Calculated properties

DFT-HSE06 predicts that T′-Nd2CuO4 in I4/mmm has an ε∞ of 4.72.
AM05 predicts that D03 Fe3Ga in Fm-3m has a magnetization M of 1.5 μ_B/atom.
r2SCAN+rVV10 predicts that PtCu3 in Pm-3m has a heat of formation of -0.2 eV/atom. As measured, it has a formation enthalpy of -43.19 kJ/mol, or -0.1119 eV/atom (powder, direct synthesis calorimetry).
PBE+D3 predicts that tetragonal Ti2Na2As2O in No. 139 has a sound velocity, longitudinal of 5.50 km s⁻¹, a transverse sound velocity of 3.12 km s⁻¹ and a characteristic Debye temperature Θ of 388 K.